DFT results

MACE-MPA-0 (machine-learned potential) run on Ca2 O6 Ti1 Zr1 [Amm2] finished: volume = 14.4 Å³/atom
bond-order (force field) run on Cd2 Se1 Te1 [P-4m2], ε_biax = -2.4% in the (001) plane (remark: without LO-TO splitting) finished: highest zone-center phonon = 224 cm-1
DFT-PBE run on MnFe2Co [P-6m2] (remark: doubtful) finished: Drude plasma energy (along c) = 5.199 eV, resistivity times mean free path, ρλ (mean over directions) = 5.547 10⁻¹⁶ Ω m², resistivity times mean free path, ρλ (in the basal plane) = 5.388 10⁻¹⁶ Ω m², resistivity times mean free path, ρλ (along c) = 5.893 10⁻¹⁶ Ω m²
PET-OMat-S (machine-learned potential) run on Ge1 Ru2 Si1 [P2_1], +1.5% biaxial strain parallel to (001), zero out-of-plane strain (remark: without LO-TO splitting) finished: highest zone-center phonon = 397 cm-1
DFT-PBEsol run on Ge1 Mg1 N4 Pb2 [Fmm2] finished: calculated band gap = 0.00 eV
DFT-HSE06 run on Hf1 S1 Se3 W1 [P3m1] finished: calculated band gap = 0.00 eV
DFT-PBEsol run on Hg1 Sn3 [P6_3/mmc] finished: density = 9.056 g/cm³, mean distance to the nearest neighbour = 3.268 Å, lattice constant a = 6.551 Å, lattice constant c = 5.493 Å, mean distance from the Hg site to its 12 nearest neighbours = 3.303 Å
DFT-PBE run on SnPbF8, sheet finished: calculated band gap = 2.54 eV
optB86b-vdW run on Cu2 H2 Th1 [P6/mmm] finished: density of states within about 0.2 eV of the Fermi level = 0.493 states/eV per atom
PET-OMat-S (machine-learned potential) run on Al1 Ta1 [P-6m2] finished: formation energy = -0.17 eV/atom [lab value: Al1 Ta1 (phase not stated): formation enthalpy = -19.2 kcal/mol (298 K)]
PET-MAD-S 1.6 (machine-learned potential) run on Ir3 La1 Si2 [P6/mmm], ε_biax = -3% in the (0001) plane finished: energy relative to the unstrained cell = 32.32 meV/atom, mean in-plane stress, positive in tension = -10.80 GPa
DFT-PBEsol run on rhombohedral antimony, under an applied pressure of 2 GPa finished: change in volume = -3.888 %
MACE-MPA-0 (machine-learned potential) run on Y2O3 (yttrium(III) oxide) [P2_1/m] finished: shear modulus (Hill average) = 35.65 GPa, Young's modulus (Hill average) = 98.52 GPa, energy relative to the Ia-3 structure = 90.09 meV/atom, Poisson's ratio (Hill average) = 0.382, longitudinal speed of sound in a polycrystal = 5.914 km/s, transverse speed of sound in a polycrystal = 2.588 km/s [lab value: Y2O3 (Ia-3): shear modulus = 65 GPa, Young's modulus = 175 GPa (298 K), Poisson's ratio = 0.31 (ceramic), transverse speed of sound = 3.67 km/s (polycrystal, 99.99% dense, ultrasonic pulse-echo); Y2O3 (cubic, Ia-3): longitudinal speed of sound = 6.66 km/s (polycrystal, 298 K, resonance)]
AM05 run on rocksalt titanium mononitride [Fm-3m] finished: volume = 9.3 Å³/atom [lab value: volume = 9.51 Å³/atom (diffraction)]
PBE+D3(BJ) run on Al3 Ga5 S2 Se6 [P3m1], +2% biaxial strain parallel to (0001), zero out-of-plane strain finished: mean distance to the nearest neighbour = 2.457 Å, shortest distance from Al to its first shell of neighbours = 2.468 Å, longest distance from Al to its first shell of neighbours = 2.565 Å
DFT-PBEsol run on Ag2 Au1 Cd1 [Fm-3m] finished: volume = 17.4 Å³/atom
rev-vdW-DF2 run on In1 N2 Sc1 [Pna2_1] (remark: doubtful: it includes the strain energy of another functional's geometry) finished: formation energy = -0.89 eV/atom
DFT (LDA) run on Co2 Ni1 Si2 V1 [Pmc2_1], +2.4% biaxial strain parallel to (001), zero out-of-plane strain finished: density of states within about 0.4 eV of the Fermi level = 0.997 states/eV per atom, spin polarisation near the Fermi level = 13.51 %, largest spin moment on one atom = 1.118 μB
DFT-PBEsol run on C1 Ge2 Si2 Sn1 [Imm2], ε_biax = +1.2% in the (001) plane finished: volume = 19.3 Å³/atom
DFT-HSE06 run on MoS2 (molybdenum(IV) sulfide), nanosheet finished: calculated band gap = 2.31 eV
PW91 run on WS2 (tungsten disulphide) [P6_3/mmc], ε_biax = -1.5% in the (0001) plane finished: calculated band gap = 0.90 eV [lab value: unstrained WS2 (2H, P63/mmc): band gap = 1.35 eV (bulk)]
DFT-PBEsol run on fluorite-type PtIn2, under an applied pressure of 2 GPa finished: lowest optical phonon at the zone centre (negative if imaginary) = 144.1 cm⁻¹
DFT-PBE run on Al1 B1 Ti3 [Pm-3m], -2.4% [110] uniaxial strain finished: density of states within about 0.2 eV of the Fermi level = 0.608 states/eV per atom, energy relative to the unstrained cell = 6.509 meV/atom, uniaxial stress, positive in tension = -5.586 GPa
WC run on Ni (nickel) [Fm-3m] finished: density of states within about 0.2 eV of the Fermi level = 1.611 states/eV per atom, mean Fermi velocity = 2.930 10⁵ m/s, spin polarisation near the Fermi level = -78.94 %, largest spin moment on one atom = 0.668 μB [lab value: ordered moment = 0.6 μB (fcc, for Ni, 0 K, neutron diffraction)]